Simulation summary

C16H10ZnN4O2 (No. 2), pressurized to 6 GPa; rVV10; volume 8 Å³/atom
bismuth lead niobium oxide BiPb2NbO6 (No. 38); GGA-PBEsol; volume 17 Å³/atom
ZnTiN2 (I-42d); MACE-MPA-0 (machine-learned potential); volume 12 Å³/atom
intermetallic Zr2NbRh2 (No. 71); optB88-vdW; volume 19 Å³/atom
TiS3 (titanium trisulfide) (No. 63); vdW-DF3-opt1; volume 18 Å³/atom [measured: TiS3 (P21/m): volume 18.12 Å³/atom (293 K, diffraction)]
yttrium cobalt copper sulfide Y4CoCuS2 (No. 38), +3% biaxial strain parallel to (001); SevenNet-0 (machine-learned potential); volume 22 Å³/atom
K2HfHF5 (No. 38); GGA-PBEsol; volume 13 Å³/atom
rhenium silicide Re3Si (No. 223); HISS; volume 14 Å³/atom